Na3CH2Cl3 [Cmme, No. 67] was studied in r²SCAN, where its mean atomic volume equals 17 Å^3/atom.
Within GGA-PBE, a (001) slab of Mg2CaBaSi2 [P4/nmm, No. 129] is found to have a surface energy γ of 0.2 J m⁻².
Al7Th2Tb [Cmmm, No. 65] was studied in r²SCAN, where its ΔEf equals -0.3 eV/atom.
NaPa9 [C2/m] was studied in r²SCAN, where its magnetic moment equals 0.0 μ_B/atom.
Within r²SCAN+D4, HfNI [R-3m] is found to have a density of 8.46 g cm⁻³ and an energy above the convex hull of competing phases of 53 meV/atom.
Within r²SCAN, with faces that a learned potential relaxed and DFT didn't, Cd2Ti2O [P-3m1, No. 164] (face: (0 0 1)) is found to have a formation energy of a 5 nm nanoparticle from MLIP-relaxed slabs (no DFT relaxation) of -0.946 eV/atom.
Within r²SCAN, MgPd2Pb [Fm-3m] is found to have a ΔEf of -0.5 eV/atom.
KSrP [Pnma] was studied in r²SCAN+U ΔSCF, scaled to measurement, where its estimated lowest Eu²⁺ 4f→5d absorption energy equals 2.20 eV.
A (211) slab of β-Mn-type Ag2Pd3S was studied in r²SCAN, where its adsorption energy of intact H2 (r²SCAN) equals -0.66 eV.
Within r²SCAN, Bi(IO3)2Br [C2] is found to have a CBM effective mass of 0.99 mₑ.
Within r²SCAN+rVV10, RbTe2O4Cl [P4/mmm, No. 123] is found to have a magnetic moment of 0.0 μ_B/atom.
Within r²SCAN, LaPdTl [P-62m] is found to have a density of 10.11 g cm⁻³, an energy above the convex hull of competing phases of -33 meV/atom, a cohesive energy Ec of 4.12 eV/atom and a total density of states (TDOS) at EF of 0.75 per eV per atom.
N2 on Zn in MgO(001) at −1% strain was studied in PBE-D3, where its distance d to the binding site equals 3.43 Å and its VL shift equals 0.026 eV.
ZnTe with 10^20.2 arsenic dopant atoms per cubic centimetre, synthesized at 700 °C with the anion share set to 0.1 was studied in VASP (PBEsol with hybrid band edges), where its common logarithm of the number of holes per cubic centimeter equals 19.87, its acceptor ionization energy equals 0.0495 eV, its log10 of the compensating charge concentration in cm⁻³ equals 19.86 and its supersaturation of the dopant equals 0.417 eV.
Within r²SCAN+rVV10, BiRa3BO3 [P-42_1m, No. 113] is found to have a density of 7.38 g cm⁻³, an energy above the convex hull of competing phases of -17 meV/atom and a cohesive energy Ec of 5.17 eV/atom.
Within r²SCAN, a (101) slab of Al4W2Ca [I4/mmm, No. 139] is found to have a surface energy γ of 1.8 J m⁻².
Within our DFT code (PBEsol), Si: silicon with 2 B added and 3 Si removed, in charge state −1, structure a55734 is found to have a ΔE vs. initial structure of 0.02 eV.
Within RPBE, a (20-21) slab of Rh6LuSiP3 [P-6m2, No. 187] is found to have a N adsorption energy (RPBE) of 0.25 eV, an O adsorption energy (RPBE) of -0.25 eV and a DFT-RPBE ΔΔE_ads(N − O) of 0.50 eV.
NiBaSi [Pnma, No. 62] (compare: structure) was studied in GGA-PBEsol, where its GGA-PBEsol atomic volume equals 23.55 Å^3/atom and its E_f (PBEsol) equals -0.505 eV/atom.
Within r²SCAN, PtMg2 [I4/mmm, No. 139] is found to have a mean atomic volume of 17 Å^3/atom.
BaTaO3 [Pm-3m] was studied in r²SCAN, where its mean atomic volume equals 14 Å^3/atom.
A (001) slab of NiPrGe [P4/nmm, No. 129] (non-spin-polarized) was studied in r²SCAN, where its surface energy γ equals 0.5 J m⁻².
InAsO4 [P2/c, No. 13] was studied in G0W0@r²SCAN, where its theoretical direct–fundamental quasiparticle gap difference (G₀W₀, electron–hole interaction neglected) equals 0.10 eV.
PtK [Cmcm, No. 63] was studied in GGA-PBE, where its ΔEf equals 0.0 eV/atom.
Within a calculation of Ce³⁺'s light (PBEsol ΔSCF and a learned potential's force constants), SrBr2 [Pnma] is found to have a bandwidth of each component of the Ce³⁺ emission doublet at 300 K of 230 meV.
Within VASP (PBEsol with hybrid band edges), Ga2O3, doped with 10^19.2 cm⁻³ Mg, grown at 1300 °C with anion share 1 is found to have an acceptor ionization energy of 1.14 eV.
Ir2TiMgSb2 [P-4m2, No. 115] was studied in r²SCAN, where its mean atomic volume equals 20 Å^3/atom.
β-MoMgO4 was studied in G0W0@r²SCAN (with r²SCAN's spin-orbit coupling added), where its theoretical minimum direct gap minus fundamental gap from G0W0 with spin-orbit coupling equals 0.04 eV.
A (110) slab of PbPd2Li [Fm-3m, No. 225] was studied in r²SCAN, where its workfunction equals 4.0 eV.
Mo2MgO7 [P2_1/c, No. 14] was studied in r²SCAN, where its ΔEf equals -2.3 eV/atom.
Within DD-r²SCANH with spin-orbit coupling, CuKTe [P6_3/mmc, No. 194] is found to have an offset of the lowest direct gap above the band gap computed with DD-r²SCANH of 0.00 eV.
Within r²SCAN+U, FeK3O4 [I-42m, No. 121] is found to have a mean atomic volume of 20 Å^3/atom. As measured, FeK3O4 (Pnma) has a volume of 17.15 Å³/atom (diffraction).